Calculated properties

formula  space group  system  functional  remark  result  experimental value
corundum-type In2O3  No. 167  substitutional Sr on the In site, substitution level 1/16  PET-OMat-S (machine-learned potential)  -  energy of substitution -1.10 eV  -
Al2ScSi2(0001) surface  No. 164  12.3-Å-thick slab  DFT (LDA)  doubtful  density of states within about 0.2 eV of the Fermi energy 0.456 states/eV per atom  -
AgPd4La2Sb3  No. 115  -  DFT-PBEsol  -  density of states within about 0.4 eV of the Fermi energy 0.444 states/eV per atom  -
SnCu4Sr  No. 216  substitutional Fe on the Cu site, substitution level 1/16  DFT (r2SCAN)  -  lattice constant a 7.379 Å; doped-site bond distance d_avg, averaged over the 6 nearest neighbours 2.598 Å; change in cell volume per atom 0.612 %  -
IrLa2Ca  No. 166  -  PET-OMAD-S (machine-learned potential)  -  Voigt–Reuss–Hill shear modulus 4.91 GPa; E_Hill 13.65 GPa; c11 32.25 GPa; c12 14.15 GPa; c13 16.10 GPa; c33 30.52 GPa  -
Ca2Rh4AlSi3  C222  As substituting for Si (4-fold site), 1 in 9  MS-PBEl  doubtful: it includes the strain energy of another functional's geometry  energy of substitution 0.03 eV  -
Mo2SSe2Te  -  sheet  r2SCAN+D3(BJ)-ATM  -  computed maximum gap around the Fermi energy 1.517 eV; computed occupied-unoccupied gap 1.517 eV  -
LiYB4H16  P-42m  neutral H vacancy (site 2 of 3), 44-atom cell  PBEsol+SOC  -  net μ_spin per cell 1 μ_B; largest atomic spin magnetic moment 0.292 μ_B; magnitude of the largest atomic orbital magnetic moment 0.004 μ_B  -
rock salt ScAs(001) surface  -  16.2-Å-thick slab  SOGGA  -  computed band gap 0.00 eV  bulk ScAs (Fm-3m): band gap 0 eV (metallic, no gap)
bcc Cr  -  Re on a lattice site, substitution level 1/32  DFT-PBEsol  doubtful  density of states within about 0.4 eV of the Fermi energy 0.710 states/eV per atom; net μ_spin per cell 0.087 μ_B; largest atomic spin magnetic moment 0.532 μ_B  -
MnCa2Br6  No. 162  neutral Ca self-interstitial, 27-site supercell  DFT (LDA)  -  net μ_spin per cell 13 μ_B; largest atomic spin magnetic moment 4.228 μ_B  -
MoP2(100) surface  No. 36  4.7-Å-thick slab  DFT-PBEsol  -  surface formation energy 2.51 J m⁻²  -
laitakarite (Bi4Se3)  R-3m  Fe substituting for Bi (3-fold site), 25% Fe  rev-vdW-DF2+U  doubtful: the moment doesn't fit the electron count, so bands are partly filled on this k-mesh  net μ_spin per cell 3.42 μ_B; largest atomic spin magnetic moment 3.296 μ_B  -
Ga2InTi5  No. 140  neutral In monovacancy, 32-site supercell  optPBE-vdW  -  density of states within about 0.4 eV of the Fermi energy 1.169 states/eV per atom  -
FeZrSb  No. 186  -  hybrid DFT (HSE06)  -  density of states within about 0.2 eV of the Fermi energy 0.323 states/eV per atom; spin polarisation near the Fermi level -39.32 %; largest atomic spin magnetic moment 2.522 μ_B  -
Ni5Pt2Co2(001) surface  No. 12  10.8-Å-thick slab  PET-OMat-S (machine-learned potential)  -  surface formation energy 2.19 J m⁻²  -
gamma2-Al8Mn5  -  -  PBEsol+DMFT  -  largest long-lived d-shell local moment in the paramagnetic state 2.317 μ_B; largest instantaneous d-shell magnetic moment 2.852 μ_B  -
GdSr2O4(100) surface  No. 55  9.2-Å-thick slab  hybrid DFT (HSE06)  doubtful: it includes the strain energy of another functional's geometry  surface formation energy 1.25 J m⁻²  -
CuBa2N2(100) surface  No. 139  8.0-Å-thick slab  TASK  -  density of states within about 0.2 eV of the Fermi energy 0.805 states/eV per atom  -
chalcopyrite CdSiAs2  -  substitutional Zr on the Cd site, substitution level 1/8  MACE-MPA-0+D3(BJ) (machine-learned potential)  -  energy of substitution -0.30 eV  -
BiMgS2Br  -  (100) thin film, thickness t ≈ 13 Å (ordered-cell indices), Sb substitution at the outermost Bi sites  HISS  -  computed band gap 2.28 eV  -
CuTlS  No. 129  ultrathin sheet, layer count 1  HSEsol  -  computed band gap 1.42 eV  -
ordered Mg0.25Zn0.75Pt  No. 139  substitutional Sn on the Zn site (next to 4 Mg and 8 Pt), substitution level 1/15  r2SCAN+SOC  doubtful: it includes the strain energy of another functional's geometry  energy of substitution 0.40 eV  -
AuIrY2C  No. 123  -  HISS  -  K0 134 GPa  -